Calculated properties

Zn4Se3S in I-42m, temperature: 300; Boltzmann equation in r2SCAN+rVV10; BTE-calculated mean phonon thermal conductivity κ$_{ph}$ at 300 K using the r²SCAN functional: 17.51 W m-1 K-1; smallest eigenvalue of the κ$_L$ tensor at 300 K (r2SCAN-BTE): 17.10 W m-1 K-1; κ$_L$ anisotropy (max/min) at 300 K from the r²SCAN phonon BTE: 1.07; average phonon broadening relative to mode frequency at 300 K from the BTE with the r2SCAN functional: 1.20 %; proportion of κ$_L$ due to wave-like phonon tunnelling at 300 K (Boltzmann equation, r2SCAN): 1.00 %
ordered Mg$_{0.75}$Zn$_{0.25}$Te in I$\bar{4}$2m, temperature: 300; Boltzmann equation in r2SCAN; BTE-calculated mean phonon thermal conductivity κ$_{ph}$ at 300 K using the r²SCAN functional: 12.09 W m-1 K-1; κ$_{lat}$ along the lowest-conductivity axis (T = 300 K, r²SCAN): 11.99 W m-1 K-1; κ$_L$ anisotropy (max/min) at 300 K from the r²SCAN phonon BTE: 1.01; average phonon broadening relative to mode frequency at 300 K from the BTE with the r2SCAN functional: 0.90 %; proportion of κ$_L$ due to wave-like phonon tunnelling at 300 K (Boltzmann equation, r2SCAN): 0.73 %
Cu$_2$GaAlTe$_4$ in I$\bar{4}$, temperature: 300; Boltzmann equation in r2SCAN; BTE-calculated mean phonon thermal conductivity κ$_{ph}$ at 300 K using the r²SCAN functional: 11.10 W m-1 K-1; smallest eigenvalue of the κ$_L$ tensor at 300 K (r2SCAN-BTE): 10.99 W m-1 K-1; κ$_L$ anisotropy (max/min) at 300 K from the r²SCAN phonon BTE: 1.01; mean fractional phonon linewidth ⟨Γ/ω⟩ at T = 300 K from r²SCAN: 1.0 %
CuAl$_2$AsSe$_2$ in I$\bar{4}$m2, temperature: 300, grain: 1; Boltzmann equation in r2SCAN; BTE-calculated mean phonon thermal conductivity κ$_{ph}$ at 300 K using the r²SCAN functional: 8.20 W m-1 K-1; smallest eigenvalue of the κ$_L$ tensor at 300 K (r2SCAN-BTE): 4.58 W m-1 K-1; κ$_L$ anisotropy (max/min) at 300 K from the r²SCAN phonon BTE: 2.19; average phonon broadening relative to mode frequency at 300 K from the BTE with the r2SCAN functional: 1.39 %; proportion of κ$_L$ due to wave-like phonon tunnelling at 300 K (Boltzmann equation, r2SCAN): 1.06 %; average lattice thermal conductivity at 300 K for a grain size of 1 nm (BTE, r2SCAN): 0.523 W m-1 K-1
MgHgSeS in P3m1, temperature: 300; Boltzmann equation in r2SCAN; BTE-calculated mean phonon thermal conductivity κ$_{ph}$ at 300 K using the r²SCAN functional: 2.06 W m-1 K-1; smallest eigenvalue of the κ$_L$ tensor at 300 K (r2SCAN-BTE): 1.00 W m-1 K-1; κ$_L$ anisotropy (max/min) at 300 K from the r²SCAN phonon BTE: 2.60; average phonon broadening relative to mode frequency at 300 K from the BTE with the r2SCAN functional: 6.58 %; proportion of κ$_L$ due to wave-like phonon tunnelling at 300 K (Boltzmann equation, r2SCAN): 5.42 %
CaTi$_2$SnO$_6$ in Pmc2$_1$, temperature: 300; Boltzmann equation in r2SCAN; BTE-calculated mean phonon thermal conductivity κ$_{ph}$ at 300 K using the r²SCAN functional: 2.65 W m-1 K-1; κ$_{lat}$ along the lowest-conductivity axis (T = 300 K, r²SCAN): 2.38 W m-1 K-1; r2SCAN anisotropy ratio (max/min) of the lattice thermal conductivity κ$_L$ at 300 K: 1.33; mean fractional phonon linewidth ⟨Γ/ω⟩ at T = 300 K from r²SCAN: 3.9 %; proportion of κ$_L$ due to wave-like phonon tunnelling at 300 K (Boltzmann equation, r2SCAN): 27.37 %
FeCrTeO$_6$ in P$\bar{4}$2$_1$m, temperature: 300; Boltzmann equation in r2SCAN (remark: without scattering by spins); BTE-calculated mean phonon thermal conductivity κ$_{ph}$ at 300 K using the r²SCAN functional: 20.11 W m-1 K-1; κ$_{lat}$ along the lowest-conductivity axis (T = 300 K, r²SCAN): 19.82 W m-1 K-1; κ$_L$ anisotropy (max/min) at 300 K from the r²SCAN phonon BTE: 1.04
hexagonal ZnSe, temperature: 300, grain: 1; Boltzmann equation in r2SCAN; BTE-calculated mean phonon thermal conductivity κ$_{ph}$ at 300 K using the r²SCAN functional: 16.89 W m-1 K-1; smallest eigenvalue of the κ$_L$ tensor at 300 K (r2SCAN-BTE): 16.58 W m-1 K-1; κ$_L$ anisotropy (max/min) at 300 K from the r²SCAN phonon BTE: 1.06; average phonon broadening relative to mode frequency at 300 K from the BTE with the r2SCAN functional: 0.91 %; proportion of κ$_L$ due to wave-like phonon tunnelling at 300 K (Boltzmann equation, r2SCAN): 0.31 %; average lattice thermal conductivity at 300 K for a grain size of 1 nm (BTE, r2SCAN): 0.568 W m-1 K-1 [experiment: ZnSe (F-43m): thermal conductivity 18 W/(m K) (polycrystal, CVD)]
Cu$_2$CdSiSe$_4$ in I$\bar{4}$2m, temperature: 300; Boltzmann equation in r2SCAN+rVV10; BTE-calculated mean phonon thermal conductivity κ$_{ph}$ at 300 K using the r²SCAN functional: 3.24 W m-1 K-1; smallest eigenvalue of the κ$_L$ tensor at 300 K (r2SCAN-BTE): 2.92 W m-1 K-1; κ$_L$ anisotropy (max/min) at 300 K from the r²SCAN phonon BTE: 1.16; average phonon broadening relative to mode frequency at 300 K from the BTE with the r2SCAN functional: 3.50 %; proportion of κ$_L$ due to wave-like phonon tunnelling at 300 K (Boltzmann equation, r2SCAN): 4.00 %
Y$_5$CuTe$_4$ in C2/m, temperature: 300; Boltzmann equation in r2SCAN+rVV10 (remark: without scattering by electrons; metallic, and in good metals electrons carry most of the heat; the lattice part leaves out scattering by electrons, so may be too high); BTE-calculated mean phonon thermal conductivity κ$_{ph}$ at 300 K using the r²SCAN functional: 7.78 W m-1 K-1; smallest principal value of the lattice thermal conductivity tensor at 300 K from r²SCAN with van der Waals interactions: 5.86 W m-1 K-1; r2SCAN+rVV10 anisotropy ratio (max/min) of the lattice thermal conductivity at 300 K: 1.53
HfPtSn in F-43m, temperature: 300, grain: 20; Boltzmann equation in r2SCAN+rVV10; BTE-calculated mean phonon thermal conductivity κ$_{ph}$ at 300 K using the r²SCAN functional: 18.42 W m-1 K-1; smallest eigenvalue of the κ$_L$ tensor at 300 K (r2SCAN-BTE): 18.42 W m-1 K-1; κ$_L$ anisotropy (max/min) at 300 K from the r²SCAN phonon BTE: 1.00; average phonon broadening relative to mode frequency at 300 K from the BTE with the r2SCAN functional: 0.30 %; proportion of κ$_L$ due to wave-like phonon tunnelling at 300 K (Boltzmann equation, r2SCAN): 0.00 %; average κ$_{lat}$ (r2SCAN+vdW, 300 K, grain size 20 nm): 5.256 W m-1 K-1 [experiment: thermal conductivity 14.9 W/(m K) (half-Heusler, 298 K)]
MgIn$_2$S$_4$ in P4$_1$22, temperature: 300, grain: 50; Boltzmann equation in r2SCAN+rVV10; BTE-calculated mean phonon thermal conductivity κ$_{ph}$ at 300 K using the r²SCAN functional: 5.65 W m-1 K-1; smallest eigenvalue of the κ$_L$ tensor at 300 K (r2SCAN-BTE): 5.38 W m-1 K-1; κ$_L$ anisotropy (max/min) at 300 K from the r²SCAN phonon BTE: 1.15; average phonon broadening relative to mode frequency at 300 K from the BTE with the r2SCAN functional: 1.83 %; proportion of κ$_L$ due to wave-like phonon tunnelling at 300 K (Boltzmann equation, r2SCAN): 5.19 %; average κ$_{lat}$ (r2SCAN+vdW, 300 K, grain size 50 nm): 1.8 W m-1 K-1
half-Heusler TaCoSn, temperature: 300; Boltzmann equation in r2SCAN; BTE-calculated mean phonon thermal conductivity κ$_{ph}$ at 300 K using the r²SCAN functional: 23.20 W m-1 K-1; smallest eigenvalue of the κ$_L$ tensor at 300 K (r2SCAN-BTE): 23.20 W m-1 K-1; κ$_L$ anisotropy (max/min) at 300 K from the r²SCAN phonon BTE: 1.00; average phonon broadening relative to mode frequency at 300 K from the BTE with the r2SCAN functional: 0.50 %; proportion of κ$_L$ due to wave-like phonon tunnelling at 300 K (Boltzmann equation, r2SCAN): 0.00 % [experiment: thermal conductivity 5.7 W/(m K) (300 K, less the electrons' part)]
HfZr$_2$N$_4$ in Pnma, temperature: 300; Boltzmann equation in r2SCAN; BTE-calculated mean phonon thermal conductivity κ$_{ph}$ at 300 K using the r²SCAN functional: 5.08 W m-1 K-1; smallest eigenvalue of the κ$_L$ tensor at 300 K (r2SCAN-BTE): 2.55 W m-1 K-1; κ$_L$ anisotropy (max/min) at 300 K from the r²SCAN phonon BTE: 3.71; mean fractional phonon linewidth ⟨Γ/ω⟩ at T = 300 K from r²SCAN: 2.8 %; proportion of the phonon thermal conductivity due to interband tunnelling at 300 K in r2SCAN: 11.5 %
AgCoF6 in P-1, temperature: 300; Boltzmann equation in r2SCAN (remark: without scattering by spins); BTE-calculated mean phonon thermal conductivity κ$_{ph}$ at 300 K using the r²SCAN functional: 4.01 W m-1 K-1; κ$_{lat}$ along the lowest-conductivity axis (T = 300 K, r²SCAN): 2.41 W m-1 K-1; r2SCAN anisotropy ratio (max/min) of the lattice thermal conductivity κ$_L$ at 300 K: 2.26
La$_3$ScO$_6$ in Ia$\bar{3}$, temperature: 300; Boltzmann equation in r2SCAN; BTE-calculated mean phonon thermal conductivity κ$_{ph}$ at 300 K using the r²SCAN functional: 2.63 W m-1 K-1; smallest eigenvalue of the κ$_L$ tensor at 300 K (r2SCAN-BTE): 2.63 W m-1 K-1; κ$_L$ anisotropy (max/min) at 300 K from the r²SCAN phonon BTE: 1.00; mean fractional phonon linewidth ⟨Γ/ω⟩ at T = 300 K from r²SCAN: 4.9 %; proportion of κ$_L$ due to wave-like phonon tunnelling at 300 K (Boltzmann equation, r2SCAN): 21.83 %